DFT results

With r2SCAN+U, we obtain for titanium dioxide (TiO₂) [C2/m] a volume of 12.1 Å³/atom. When TiO2 (P42/mnm) is measured, the volume is 10.41 Å³/atom (diffraction).
With DFT (r2SCAN), we obtain for Na₂Ba₂(O₂)₃ [P2₁/c] a calculated band gap of 3.52 eV.
Calculations on 1T-germanium disulfide [P3̄m1] with hybrid DFT (HSE06) yield a calculated least direct gap of 2.03 eV and a calculated band gap with spin-orbit coupling of 1.44 eV. When GeS2 (amorphous) is measured, the optical gap is 3.15 eV.
With DFT (r2SCAN), we obtain for Ta₄₈Ge₁₅Sb [P1] a volume of 17.4 Å³/atom.
With DFT (r2SCAN), we obtain for ThCr₂Si₂ [I4/mmm] a formation energy of -0.57 eV/atom.
Calculations on ZnIn₁₁N₁₂ [P31m] with DFT (r2SCAN) yield a magnetic moment of 0.00 μB/atom.
Calculations on LiAlSn₂S₄ [P1̄] with HSE06+D3 yield a calculated band gap of 2.25 eV.
With hybrid DFT (HSE06), we obtain for TlBaCaY(C₂O₄)₄·8H₂O [C2] a calculated band gap of 4.57 eV.
Calculations on Ti₃InGaB₄ [Pmn2₁] with DFT (PBEsol) yield a magnetic moment of 0.00 μB/atom.
With PBE0, we obtain for LiBa₇Ca₈(O₂)₁₆ [P1] (remark: the magnetic order is undecided) a largest atomic moment of 0.31 μB and a magnetisation of 0.02 T.
Calculations on SbSeCl [P3m1] with DFT (r2SCAN) yield an electronic permittivity by r2SCAN of 8.08.
Calculations on Tl11AuPa4F32 [P1] with PBE0 yield a calculated band gap of 4.77 eV.
Calculations on NiNb₄Se₈ [P6₃/mmc] with DFT (r2SCAN) yield a formation energy of -0.95 eV/atom.
Calculations on CaLaYHfCON₂ [P4/nmm] with DFT (r2SCAN) yield a density of 6.96 g/cm³, an energy above competing phases of 118 meV/atom, a cohesive energy of 6.40 eV/atom and a states at Fermi level of 0.04 per eV per atom.
Calculations on HgSi₆O₁₂ [Cmc2₁] with DFT (r2SCAN) yield a formation energy of -2.84 eV/atom.
Calculations on K₃NaRu₂O₈ [C2/c] with DFT (r2SCAN) yield a density of 3.38 g/cm³, an energy above competing phases of 21 meV/atom and a cohesive energy of 4.26 eV/atom.